Calculated properties

Compound, Space group, System, Method, Remark, Result, experiment
vacancy-ordered double perovskite Rb₂PtCl₆, -, -, PBE, -, atomic volume 29.3 Å³/atom, volume = 26.82 Å³/atom (diffraction)
Li2NbBiO6, R-3, "W substituting for Nb, 1 in 4", PET-MAD-S 1.6+D3(BJ) (machine-learned potential), -, substitution energy 0.90 eV, -
(1 1 0)-oriented pyrite-type ZnSe₂ surface, -, 4.5 Å film, WC, doubtful: it includes the strain energy of another functional's geometry, surface energy per unit area 0.46 J m-2, -
VW2Ge2Si4, Fmmm, "(010) surface, 12.0 Å film", PBE, -, DOS near E_F (about ±0.2 eV) 0.629 states/eV per atom, -